r2SCAN-L run on zincblende boron phosphide in No. 216 (remark: without LO-TO splitting) finished: highest phonon wavenumber at q = 0 (without LO–TO splitting) = 802 cm-1 [measured: highest zone-centre phonon 794 cm⁻¹ (zinc blende, 300 K, Raman scattering)]
rVV10 run on zinc-blende HgSe in F-43m (remark: without LO-TO splitting) finished: highest phonon wavenumber at q = 0 (without LO–TO splitting) = 114 cm-1 [measured: highest zone-centre phonon 132 cm⁻¹ (far-infrared reflectivity)]
r2SCANh run on spinel mercury chromium sulfide (remark: without LO-TO splitting) finished: highest phonon wavenumber at q = 0 (without LO–TO splitting) = 390 cm-1
r2SCAN-L run on AlAs (aluminum arsenide) (remark: without LO-TO splitting) finished: highest phonon wavenumber at q = 0 (without LO–TO splitting) = 354 cm-1 [measured: highest zone-centre phonon 363 cm⁻¹ (zinc blende, Raman)]
optB88-vdW run on KTaO3 in Pm-3m (remark: without LO-TO splitting) finished: highest phonon wavenumber at q = 0 (without LO–TO splitting) = 526 cm-1 [measured: highest zone-centre phonon 546 cm⁻¹ (single crystal, 300 K, hyper-Raman scattering)]
PBEsol, harmonic, on the crystal relaxed again in that run on monoclinic Ga2S3 in Cc (remark: without LO-TO splitting) finished: highest phonon wavenumber at q = 0 (without LO–TO splitting) = 393 cm-1 [measured: highest zone-centre phonon 407 cm⁻¹ (powder, Raman scattering)]
rVV10 run on antifluorite magnesium silicide (remark: without LO-TO splitting) finished: highest phonon wavenumber at q = 0 (without LO–TO splitting) = 266 cm-1 [measured: highest zone-centre phonon 266.9 cm⁻¹ (300 K, infrared-active TO mode)]
PET-OMat, harmonic, on a structure that the potential relaxed and DFT didn't run on ZnMn2O4 in I41/amd (remark: without LO-TO splitting) finished: highest phonon wavenumber at q = 0 (without LO–TO splitting) = 627 cm-1 [measured: highest zone-centre phonon 679 cm⁻¹ (tetragonal spinel, ceramic, 300 K, micro-Raman scattering)]
r2SCAN+rVV10 run on pyrochlore lanthanum hafnium oxide in No. 227 (remark: without LO-TO splitting) finished: highest phonon wavenumber at q = 0 (without LO–TO splitting) = 762 cm-1 [measured: highest zone-centre phonon 755 cm⁻¹ (pyrochlore, powder, highest Raman-active mode, F2g, Raman spectroscopy)]
revTPSS run on zircon-type thulium orthophosphate (remark: without LO-TO splitting) finished: highest phonon wavenumber at q = 0 (without LO–TO splitting) = 1046 cm-1 [measured: highest zone-centre phonon 1061 cm⁻¹ (295 K, micro-Raman)]
revPBE run on powellite (calcium molybdate) (remark: without LO-TO splitting) finished: highest phonon wavenumber at q = 0 (without LO–TO splitting) = 857 cm-1 [measured: highest zone-centre phonon 879 cm⁻¹ (spontaneous Raman)]
r2SCAN+rVV10, harmonic run on wurtzite cadmium selenide (remark: without LO-TO splitting) finished: highest phonon wavenumber at q = 0 (without LO–TO splitting) = 188 cm-1
r2SCAN0 run on Nd₂Zr₂O₇ (neodymium zirconate) in No. 227 (remark: without LO-TO splitting) finished: highest phonon wavenumber at q = 0 (without LO–TO splitting) = 777 cm-1
r2SCANh run on AlSb in F-43m (remark: without LO-TO splitting) finished: highest phonon wavenumber at q = 0 (without LO–TO splitting) = 318 cm-1 [measured: highest zone-centre phonon 319 cm⁻¹ (infrared reststrahlen reflectivity)]
PBE run on normal spinel magnesium aluminum oxide (remark: without LO-TO splitting) finished: highest phonon wavenumber at q = 0 (without LO–TO splitting) = 732 cm-1 [measured: highest zone-centre phonon 768 cm⁻¹ (cubic spinel, single crystal, confocal Raman)]
PBE+D3 run on stibnite antimony(III) sulfide in No. 62 (remark: without LO-TO splitting) finished: highest phonon wavenumber at q = 0 (without LO–TO splitting) = 325 cm-1
HSE06 run on CaWO4 in I41/a (remark: without LO-TO splitting) finished: highest phonon wavenumber at q = 0 (without LO–TO splitting) = 949 cm-1 [measured: highest zone-centre phonon 912 cm⁻¹ (scheelite, quoted from earlier observation)]
r2SCAN0 run on SnZrS₃ in No. 62 (remark: without LO-TO splitting) finished: highest phonon wavenumber at q = 0 (without LO–TO splitting) = 347 cm-1 [measured: highest zone-centre phonon 331.5 cm⁻¹ (single crystal, 5 K, Raman)]
r2SCAN+D4 run on CdO in Fm-3m (remark: without LO-TO splitting) finished: highest phonon wavenumber at q = 0 (without LO–TO splitting) = 270 cm-1 [measured: highest zone-centre phonon 262 cm⁻¹ (rocksalt, infrared measurements)]
RPBE run on rock-salt NaCl in Fm-3m (remark: without LO-TO splitting) finished: highest phonon wavenumber at q = 0 (without LO–TO splitting) = 130 cm-1 [measured: NaCl (Fm-3m): highest zone-centre phonon 164 cm⁻¹ (film, far-infrared transmission)]
r2SCAN-L run on rock-salt AgBr in Fm-3m (remark: without LO-TO splitting) finished: highest phonon wavenumber at q = 0 (without LO–TO splitting) = 81 cm-1 [measured: highest zone-centre phonon 79 cm⁻¹ (290 K, far-infrared reflection)]
HSE06 run on GaAs (gallium(III) arsenide) (remark: without LO-TO splitting) finished: highest phonon wavenumber at q = 0 (without LO–TO splitting) = 268 cm-1 [measured: highest zone-centre phonon 269 cm⁻¹ (far-infrared ellipsometry)]
HSE06 run on Cu₃BiS₃ in No. 19 (remark: without LO-TO splitting) finished: highest phonon wavenumber at q = 0 (without LO–TO splitting) = 340 cm-1 [measured: Cu3BiS3 (P212121): highest zone-centre phonon 331 cm⁻¹ (film, Raman)]
revTPSS run on zircon-type holmium orthophosphate (remark: without LO-TO splitting) finished: highest phonon wavenumber at q = 0 (without LO–TO splitting) = 1039 cm-1 [measured: highest zone-centre phonon 1055 cm⁻¹ (295 K, micro-Raman)]